Calculated properties

In the lab, GeS2 (P21/c) shows a formation enthalpy of -125 kJ/mol, or -0.431 eV per atom (at 298 K, by fluorine bomb calorimetry).
Task: estimate the PBE result for β-GeS₂ (P2₁/c, No. 14) (remark: it relaxed far from the starting structure).
Answer: enthalpy of formation -0.34 eV per atom

Experimentally, TaCl3 (phase not stated) has a formation enthalpy of -540 kJ/mol, or -1.4 eV/atom.
Task: estimate the PET-MAD (a learned potential that was trained on r2SCAN), at its own relaxed structure and not DFT's result for TaCl3 (C2/m).
Answer: enthalpy of formation -1.42 eV per atom

Experimentally, SiSe2 (Ibam) has a formation enthalpy of -180 kJ/mol (298 K, thermochemical tables).
Q: What does rVV10 give for orthorhombic SiSe2 (Ibam)?
A: The enthalpy of formation is -0.34 eV per atom.

Task: estimate the PBEsol result for monoclinic K₆Yb₃P₅S₂₀ (C2/c, No. 15).
Answer: enthalpy of formation -0.99 eV per atom